- InAsS4 (space group I-4): DFT (r2SCAN) enthalpy of formation -0.31 eV atom⁻¹
- Be4Ti4N7 (space group P-3m1): DFT (r2SCAN) enthalpy of formation -1.50 eV atom⁻¹
- Fe2Sr3O5Br2 (space group I4/mmm): r²SCAN+U+rVV10 enthalpy of formation -2.46 eV atom⁻¹
- NbSeCl3 (space group P2/c): DFT (PBE) enthalpy of formation -1.18 eV atom⁻¹
- ReOs3Ir2O12 (space group P2/m): DFT (PBEsol) enthalpy of formation -1.03 eV atom⁻¹
- PCl5 (space group P-43m): rev-vdW-DF2 enthalpy of formation -0.71 eV atom⁻¹ [measured: PCl5 (P4/n): formation enthalpy -106 kcal/mol, or -0.7661 eV/atom (relative to white phosphorus)]
- Na3Al5P6 (space group P31m): r²SCAN+rVV10 enthalpy of formation -0.68 eV atom⁻¹
- Mn2ZnAs4 (space group Fd-3m): DFT (r2SCAN) enthalpy of formation -0.19 eV atom⁻¹
- FeSbO3 (space group R-3): r²SCAN+rVV10 enthalpy of formation -1.52 eV atom⁻¹
- BaSeO3 (space group Fm-3m): hybrid DFT (HSE06) enthalpy of formation -1.79 eV atom⁻¹ [measured: BaSeO3 (P21/m): formation enthalpy -1041 kJ/mol]
- NiLiI3 (space group R3c): DFT (r2SCAN) enthalpy of formation -0.67 eV atom⁻¹
- BiLaTe3 (space group R3m): rev-vdW-DF2 enthalpy of formation -0.83 eV atom⁻¹
- InTlS2 (space group I4/mcm): r²SCAN+rVV10 enthalpy of formation -0.22 eV atom⁻¹
- Ir3ScH (space group Pm-3m): DFT (PBE) enthalpy of formation -0.44 eV atom⁻¹
- Li2UMo2O10 (space group P-1): DFT (r2SCAN) enthalpy of formation -2.52 eV atom⁻¹ [measured: formation enthalpy -3456 kJ/mol, or -2.388 eV/atom (powder, 298 K, HF solution calorimetry)]
- K2RuNbO6 (space group Fm-3m): DFT (r2SCAN) enthalpy of formation -2.09 eV atom⁻¹
- Pt2CeLi2As2 (space group R-3m): DFT (r2SCAN) enthalpy of formation -1.02 eV atom⁻¹
- ScRbTe2 (space group R-3m): DFT (r2SCAN) enthalpy of formation -1.47 eV atom⁻¹
- RhLaSr (space group Pnma): DFT (PBE) enthalpy of formation -0.42 eV atom⁻¹
- C2N4S2 (space group C2/m): r²SCAN+D4 enthalpy of formation 0.36 eV atom⁻¹
- NbMn2Co4Ge (space group P4/mmm): DFT (r2SCAN) enthalpy of formation -0.23 eV atom⁻¹
- TaBa2O3N (space group Cmc2_1), ISPIN = 1: DFT (r2SCAN) enthalpy of formation -2.75 eV atom⁻¹
- Be2EuGe2 (space group I4/mmm): DFT (r2SCAN) enthalpy of formation -0.35 eV atom⁻¹
- CoNa2P (space group P4/nmm): DFT (r2SCAN) enthalpy of formation -0.35 eV atom⁻¹
- BaCu2CdC6N6 (space group P1): DFT (r2SCAN) enthalpy of formation 0.10 eV atom⁻¹
- InPrTe2 (space group R-3m): DFT (PBE) enthalpy of formation -1.00 eV atom⁻¹
- Ba4Ge15Si8 (space group Pm-3n): DFT (r2SCAN) enthalpy of formation -0.15 eV atom⁻¹
- CrAs2O7 (space group P1): r²SCAN+U enthalpy of formation -1.51 eV atom⁻¹
- W2TiB4C (space group P6_3/mmc): DFT (r2SCAN) enthalpy of formation -0.52 eV atom⁻¹
- YNaTe2 (space group R-3m): DFT (r2SCAN) enthalpy of formation -1.59 eV atom⁻¹
- BeGdSi (space group P6_3/mmc): DFT (r2SCAN) enthalpy of formation -0.66 eV atom⁻¹
- Zn3Cs2TeS3 (space group C2): HSEsol enthalpy of formation -1.04 eV atom⁻¹